DFT results

PBE+D3(BJ) predicts that Hf₂ZrS₅Te (P3m1, trigonal) ((0001)-plane biaxial strain: +2.4%) has an atomic volume of 23.5 Å^3/atom.
GFN1-xTB (tight binding) gives GeBi₂Te₄ (R3m, rhombohedral) ((0001)-plane biaxial strain: -3%) an atomic volume of 27.9 Å^3/atom. As measured, unstrained GeBi2Te4 (R-3m) has a volume of 29.61 Å³/atom (diffraction).
PBEsol predicts that SnSiO4 (P2) has an atomic volume of 14.0 Å^3/atom.
GFN1-xTB (tight binding) predicts that ordered Sn₀.₅Ge₀.₅ (P6₃/mmc, hexagonal) (remark: doubtful: it relaxed to a cell whose proportions differ from the given one's by over 8%) has an atomic volume of 21.5 Å^3/atom.
PBEsol predicts that hafnium tantalum niobium carbide (HfTa₂NbC₄) (P2/m, monoclinic) has an atomic volume of 11.2 Å^3/atom.
PBE gives ZrSi₄C₅ (R3m, rhombohedral) an atomic volume of 11.6 Å^3/atom.
PET-OMAD-S (machine-learned potential) predicts that ordered Sc₀.₆Al₀.₄N (C2/m, monoclinic) (uniaxial strain ε = -0.75% along [100]) has an atomic volume of 10.0 Å^3/atom.
r2SCAN predicts that Mg2Co3Cu3C2 (P-4m2) (at 7.5 GPa) has an atomic volume of 10.7 Å^3/atom.